Computed values

Q: What does PBE0@PBE give for the (10-10) face of 4H-SiC (5.3 Å thick hydrogen-passivated film)?
A: The theoretical energy band gap is 4.88 eV.
In experiments on bulk SiC (4H, P63mc), the band gap is 3.2 eV (scanning tunnelling spectroscopy).

Task: estimate the GGA-PBE result for ordered In0.125Ga0.5Al0.375As (Pm).
Answer: theoretical energy band gap 0.82 eV

Q: What does PBE0@PBE give for the (110) face of zinc-blende Si0.5Ge0.5 (7.8 Å thick hydrogen-passivated film)?
A: The theoretical energy band gap is 2.49 eV.
Measurements on Si0.5Ge0.5 (alloy, amorphous) find an optical gap of 1.45 eV (film, hydrogenated a-Si,Ge:H, about 50 at.% Ge, glow discharge, Tauc plot).

Task: estimate the LDA result for orthorhombic ZnSiN2.
Answer: theoretical energy band gap 3.68 eV

Q: What does GGA-PBEsol give for FeTeSe (Pmn2_1) (remark: doubtful: the gap is so narrow that the bands may be crossed or inverted)?
A: The theoretical energy band gap is 0.13 eV.

Q: What does PBE+D3(BJ) give for the (0001) face of InGaO3 (R-3) (d_slab = 19.1 Å)?
A: The theoretical energy band gap is 1.50 eV.
As measured, bulk InGaO3 (β-Ga2O3 type, C2/m) has a band gap of 3.3 eV (approximate).

Task: estimate the GGA-PBEsol result for a film with its surfaces parallel to the (0001) planes of Pt2Rh (≈14-Å-thick layer, film plane {111} in the underlying cubic frame, outermost Pt exchanged for Ni).
Answer: theoretical energy band gap 0.00 eV

Q: What does GGA-PBEsol give for ellisite (Tl3AsS3) (R3m)?
A: The theoretical energy band gap is 0.72 eV.

Task: estimate the r2SCAN+D3(BJ) result for Te (P4/mmm).
Answer: theoretical energy band gap 0.00 eV
Experimentally, Te (P3121) has a band gap of 0.33 eV.

Q: What does HSE06 give for Pb2NbTiO6 (Pmm2)?
A: The theoretical energy band gap is 0.00 eV.

Q: What does HSE06@PBE give for a film with its surfaces parallel to the (010) planes of HfSnO4 (~7 Å slab cut parallel to {100} of the tetragonal parent structure, with S occupying the outermost O sites)?
A: The theoretical energy band gap is 2.24 eV.

Q: What does optB88-vdW give for the (11-20) face of PdAu (P-6m2) (d_slab = 8.4 Å)?
A: The theoretical energy band gap is 0.00 eV.

Q: What does HSE06 give for the (100) surface of Li2MgZrO4 (I-4m2) (10.5 Å film)?
A: The theoretical energy band gap is 4.70 eV.

Task: estimate the HSEsol result for w-BN (P63mc).
Answer: theoretical energy band gap 6.44 eV
In the lab, BN (hexagonal, P63/mmc) shows a band gap of 6.4 eV (approximate).

Q: What does GGA-PBE give for the (11-20) surface of Ti2N (R-3m) (4.5 Å film)?
A: The theoretical energy band gap is 0.00 eV.

Task: estimate the LAK result for PdPtAs4 (P2_1/c).
Answer: theoretical energy band gap 0.00 eV

Task: estimate the HSE06@PBE result for Hg3Mg3Se4S2 (Cm).
Answer: theoretical energy band gap 1.30 eV

Task: estimate the HSE06 result for monoclinic wolframite ScNbO4.
Answer: theoretical energy band gap 5.13 eV
In experiments on it, the optical gap is 4.8 eV (from a fit with excitons, not a Tauc plot, at room temperature, by diffuse reflectance, on a powder).

Task: estimate the HSEsol result for the (11-20) face of ordered PbS0.6Se0.2Te0.2 (R3m) (d_slab = 6.4 Å).
Answer: theoretical energy band gap 0.97 eV

Q: What does HSE06 give for the (11-20) surface of Al2PAs (R3m) (3.9 Å film)?
A: The theoretical energy band gap is 2.82 eV.

Q: What does LAK give for the (010) surface of AgAlO2 (Pna21) (3.4 Å film)?
A: The theoretical energy band gap is 1.94 eV.
In experiments on bulk AgAlO2 (orthorhombic β, Pna21), the band gap is 2.95 eV.

Q: What does r²SCAN give for the (110) face of L21 NbFe2Al (d_slab = 6.3 Å) (remark: doubtful)?
A: The theoretical energy band gap is 0.00 eV.

Q: What does GGA-PBE give for the (100) face of ordered In0.2Ga0.4Al0.4Sb (Imm2) (d_slab = 8.9 Å)?
A: The theoretical energy band gap is 0.79 eV.

Q: What does LDA give for the (0001) face of α-quartz GeO2 (d_slab = 11.2 Å)?
A: The theoretical energy band gap is 3.09 eV.
Experiment gives bulk GeO2 (hexagonal, quartz type, P3121) a band gap of 6.6 eV.